Bi<sub>2</sub>Sb<sub>2</sub>Se<sub>3</sub>Te<sub>3</sub> (Cm, monoclinic); MACE-MPA-0+D3(BJ) (machine-learned potential); lowest optical phonon frequency at Γ (imaginary shown as negative): 38.77 cm-1
ordered Sn<sub>0.25</sub>Si<sub>0.75</sub>C (P-43m, cubic), neutral Sn interstitial (Sn<sub>i</sub>), pure-element reservoirs, 32-atom supercell; DFT (PBE); formation energy: 9.39 eV
Y2AlSi2 (Immm), (100) surface, 12.2 Å film; revPBE; E<sub>vac</sub> − E<sub>F</sub>: 3.48 eV
NiBr2 (R-3m), sheet, 1 layer; DFT-LDA; electron affinity: 5.46 eV
HfTiO4 (C2/m), (100) surface, 5.0 Å film; WC; theoretical electronic band gap: 2.30 eV [experiment: HfTiO4 (orthorhombic, Pbcn): optical gap = 3.42 eV (nanostructure, nanocrystalline sputtered film, allowed indirect transition, optical transmission)]
VNbAg<sub>2</sub>K<sub>4</sub>S<sub>8</sub> (F222, orthorhombic); revPBE (remark: doubtful: it includes the strain energy of another functional's geometry); enthalpy of formation: -0.95 eV/atom
Sn<sub>2</sub>NbS<sub>6</sub> (P-3m1, trigonal); r2SCAN meta-GGA; mean density of states in a window of roughly ±0.4 eV centred on E<sub>F</sub>: 0.246 states/eV per atom
TiSnO4 (Cmmm), (010) surface, 10.1 Å film; DFT (PBE); ionisation energy: 7.11 eV
VO<sub>2</sub>(R); DFT (PBE); volume: 10.0 Å³ per atom [experiment: volume = 9.77 Å³/atom (diffraction)]
BiCsF<sub>6</sub> (R-3, rhombohedral); PET-MAD-S 1.6 (machine-learned potential); volume: 19.0 Å³ per atom [experiment: volume = 18.78 Å³/atom (diffraction)]
Al<sub>4</sub>Rh<sub>3</sub>Ru (Im-3m, cubic); r2SCAN meta-GGA; bulk modulus K: 218 GPa
Cd (I4/mmm), (110) surface, 13.6 Å film; r2SCAN meta-GGA; surface energy σ: 0.33 J m⁻² [experiment: Cd (phase not stated): mean surface energy = 0.675 J/m² (563 to 573 K)]
WTaCN (Pmm2, orthorhombic), Se incorporated on the C sublattice (Se<sub>C</sub>), 1 of 8 replaced; DFT (PBE); mean density of states in a window of roughly ±0.4 eV centred on E<sub>F</sub>: 0.135 states/eV per atom
InAu<sub>3</sub>, (100)-oriented film, ~7 Å thick, outermost Au replaced by Co; DFT-LDA; E<sub>vac</sub> − E<sub>F</sub>: 4.62 eV
SrCeO3 (P3m1), (11-20) surface, 7.7 Å film; MACE-MPA-0 (machine-learned potential); surface energy σ: 0.76 J m⁻²
face-centered cubic Au(111), t<sub>film</sub> = 21.2 Å; DFT (PBE); mean density of states in a window of roughly ±0.2 eV centred on E<sub>F</sub>: 0.296 states/eV per atom
InSc<sub>2</sub>N<sub>3</sub>, (001)-oriented film, ~10 Å thick ({110} of the parent cubic lattice), outermost Sc replaced by Y; HSE06 hybrid DFT; electron affinity: 1.93 eV
cuprite Cu<sub>2</sub>O, neutral interstitial F atom (F<sub>i</sub>), supercell of 24 atoms, under oxygen-rich conditions; SevenNet-l3i5 (machine-learned potential); formation energy: -1.74 eV
Si<sub>5</sub>C<sub>3</sub> (P-43m, cubic); DFT (PBEsol); empirical-model Hv: 17.26 GPa; polycrystalline longitudinal elastic wave velocity v<sub>l</sub>: 10.40 km s⁻¹; isotropic aggregate V<sub>S</sub>: 6.242 km s⁻¹; θ<sub>D</sub> from elastic constants: 886.2 K
TaN(10-10) (P6<sub>3</sub>/mmc, hexagonal), t<sub>film</sub> = 7.6 Å; DFT-LDA (remark: doubtful: it includes the strain energy of another functional's geometry); surface energy σ: 2.65 J m⁻²
CdSiN<sub>2</sub>(11-20) (R3m, rhombohedral), t<sub>film</sub> = 9.5 Å; DFT (PBE); surface energy σ: 0.17 J m⁻²
SnTiS<sub>3</sub>Te (P3m1, trigonal), neutral Ti vacancy defect (v<sub>Ti</sub>), pure-element reservoirs, 24-atom supercell; DFT-LDA (remark: doubtful: it includes the strain energy of another functional's geometry); formation energy: 4.30 eV
α-ZrSi(100), t<sub>film</sub> = 10.4 Å; DFT (PBEsol); E<sub>vac</sub> − E<sub>F</sub>: 2.73 eV
CdPbSeTe (R3m, rhombohedral), neutral Pb vacancy defect (v<sub>Pb</sub>), pure-element reservoirs, 28-atom supercell; DFT (PBEsol); formation energy: 1.55 eV
Zr2SSeTe2 (P3m1), tellurium-site arsenic (site 1 of 2), substituted fraction x = 1/8; PBE+D3(BJ); lattice constant a: 3.767 Å; lattice parameter c: 12.84 Å; average nearest-neighbor distance at the 3-coordinate dopant site: 2.621 Å; relative change in volume per atom: 0.514 %
wurtzite MgO(11-20) (P6<sub>3</sub>mc, hexagonal), t<sub>film</sub> = 8.3 Å; DFT (PBE); electron affinity: 2.57 eV [experiment: MgO (Fm-3m): electron affinity = 1 eV]
BaTe<sub>3</sub> (P-42<sub>1</sub>m, tetragonal); PET-MAD-S 1.6 (machine-learned potential); enthalpy of formation: -1.08 eV/atom
AlCl3 (aluminum chloride) (C2/m), 2D sheet, number of layers: 2; DFT-LDA; ionisation energy: 7.65 eV
ZrHfN2 (P4/mmm), (110) surface, 9.0 Å film; PW91 (remark: doubtful: it includes the strain energy of another functional's geometry); surface energy σ: 1.40 J m⁻²
Fe2P-type Pd<sub>2</sub>Si(10-10), t<sub>film</sub> = 16.8 Å; SevenNet-0 (machine-learned potential); surface energy σ: 1.05 J m⁻²
zinc blende TaC(110), t<sub>film</sub> = 6.8 Å; PET-OMat-S (machine-learned potential); surface energy σ: 2.04 J m⁻² [experiment: TaC (phase not stated): mean surface energy = 1.29 J/m² (1373 K)]
rutile-type VF<sub>2</sub>(001), t<sub>film</sub> = 6.6 Å; DFT (PBE); maximum local spin moment: 2.745 μ_B